DFT results

We ran r2SCAN+U+rVV10 on MoNBr2 (#40) (remark: the magnetic order is undecided) and found that its net magnetic moment is 0.25 μB per atom.

We ran r2SCAN+rVV10 on wurtzite HgS (P63mc) and found that its volume is 25.6 Å³ per atom. Experimentally, HgS (F-43m) has a volume of 25.05 Å³/atom (diffraction).

We ran r2SCAN+DMFT at 600 K with a fixed double counting, paramagnetic on Mn2GeC (#194) (double counting: fixed, bands: r2scan, kelvin: 600) and found that its paramagnet's gap by DMFT is 0.0 eV, its lasting local moment by DMFT is 1.30 μB and its instantaneous local moment by DMFT is 2.29 μB.

We ran DFT-r2SCAN on PtV (#123) and found that its volume is 14.2 Å³ per atom. When it is measured, the volume is 14.08 Å³/atom (diffraction).

We ran DFT-r2SCAN on CuSrAsF7 (#11) and found that its formation energy is -2.70 eV per atom.

We ran r2SCAN+rVV10 on the (101) surface of InHg2LiS4 (#82) (remark: may be polar) and found that its surface energy is 0.58 J/m².

We ran DFT-r2SCAN on SnAu2 (#8) (spin-restricted) and found that its volume is 21.6 Å³ per atom.

We ran DFT-r2SCAN on FeGe2 (#64) and found that its volume is 15.3 Å³ per atom.